K2SeCl4 (I4/mmm) by WC (remark: doubtful) → me* 0.79 m_0
TaW5 (Cmmm) by r2SCAN → a-axis lattice constant 4.508 angstrom, lattice parameter b 9.564 angstrom, lattice parameter c 4.503 angstrom, theoretical density 18.82 g/cm³, nearest-neighbor distance averaged over all atoms 2.749 angstrom
CuAlCOCl4 (P-1) by LDA → average volume per atom 21.1 Å³/atom; vs measured: volume 24.41 Å³/atom (298 K, diffraction)
MgScGe2 (P4/mmm) by PBEsol → bulk modulus B 76 GPa
La2CrMoO8 (C2), uniaxial strain ε = +3% along [001] by HSE06 → average volume per atom 13.7 Å³/atom
Nb2BSb (P6_3/mmc), in the Nb2BAs lattice by r2SCAN → e-ph resistivity at room temperature (I ∥ ab) 49.35 μΩ cm, c-axis ρe-ph at room temperature 14.01 μΩ cm, electron-phonon coupling constant λ 0.403, electronic MFP λe (T = 300 K) 8.397 nm
BaLuF5 (P4/mmm) by LDA → me* 0.65 m_0
KGaS2 (I4/mcm) by PET-OMAD-S (machine-learned potential) → average volume per atom 22.5 Å³/atom
AlWN3 (P21/m) by r2SCAN → theoretical VBM–CBM gap 1.99 eV
Nb5Mo3 (Pmm2) by PBEsol → Debye temperature derived from elastic moduli 377.1 K
CdHgSnGeAs4 (I-4) by WC (remark: doubtful: it includes the strain energy of another functional's geometry) → ΔE_mix vs. I-42m Cd2SnGeAs4 and I-42m Hg2SnGeAs4 0.796 meV per atom
Sc4PdNi2Cu (R-3m), under biaxial strain of +0.5% in the (10-10) plane by HSE06 → theoretical VBM–CBM gap 0.00 eV
Ga2Al4PNAs4 (Cm), +1.5% shear strain between [001] and [010] by r2SCAN → theoretical Eg^dir 0.719 eV
Ruddlesden-Popper Ba2ZrO4 (I4/mmm), at 6 GPa by PET-MAD-S 1.6 (machine-learned potential) → average volume per atom 16.1 Å³/atom; vs measured: Ba2ZrO4 (I4/mmm) at ambient pressure: volume 17.16 Å³/atom (diffraction)
RbSnInF6 (P1) by r2SCAN (remark: doubtful) → hole effective mass mh* harmonically averaged over directions 3.129 m_0, G_VRH 11.35 GPa, Hill Young's modulus EH 28.47 GPa, Poisson's ratio (Hill) 0.254, polycrystalline longitudinal sound velocity 2.734 km s⁻¹
InGa4Sb5 (R3m) by r2SCAN → average volume per atom 30.1 Å³/atom
CoGa2Se4 (I-42m), under biaxial strain of +1.5% in the (001) plane, other dimensions fixed by LDA (remark: doubtful: the gap is so narrow that the bands may be crossed or inverted) → theoretical VBM–CBM gap 0.07 eV
Nb3Ga2 (P4/mbm) by r2SCAN → density of states within about 0.2 eV of the Fermi energy 0.396 states/eV per atom
Mg2CdZnO4 (P-4m2), under biaxial strain of +1% in the (001) plane by PBEsol → theoretical Eg^dir 1.329 eV
tetragonal PtS, under biaxial strain of -0.8% in the (110) plane by M08-HX → theoretical Eg^dir 4.704 eV; vs measured: PtS (tetragonal, B17, P42/mmc): band gap 0.64 eV (polycrystal, thermal gap, p-type)
Sr2Au2AsPO8 (Amm2) by HSE06 → bulk modulus B 90 GPa
InAl3As2SbP (Pm) by PET-MAD-S 1.6 (machine-learned potential) → average volume per atom 25.2 Å³/atom
Ga3PAs2 (I-4m2), under biaxial strain of -1.2% in the (001) plane by HSE06 → theoretical VBM–CBM gap 1.89 eV
half-Heusler LiCaP (F-43m) by PET-OMAD-S (machine-learned potential) → softest optical mode frequency at q = 0 (negative if unstable) 265.4 cm^-1